PBEsol predicts that HfWN2 [P-6, no. 174] has an atomic volume of 11 Å^3/atom.
PBEsol gives AlIn3PAs3 [Pm] an atomic volume of 26 Å^3/atom.
LDA gives In2AlAs2Sb [Imm2] an atomic volume of 28 Å^3/atom.
PBE predicts that InGaB2N4 [Pm] has an atomic volume of 9 Å^3/atom.
LDA predicts that α-germanium has an atomic volume of 22 Å^3/atom. When it is measured, the volume is 22.64 Å³/atom (298 K, diffraction).
LDA gives TiBrCl [P4/nmm, no. 129] an atomic volume of 20 Å^3/atom.
Stillinger-Weber (force field) predicts that Hg3ZnCdSeTe4 [Cm, no. 8] has an atomic volume of 31 Å^3/atom.
PBE gives alpha-NiS [P63/mmc] an atomic volume of 13 Å^3/atom. In experiments on it, the volume is 13.60 Å³/atom (diffraction).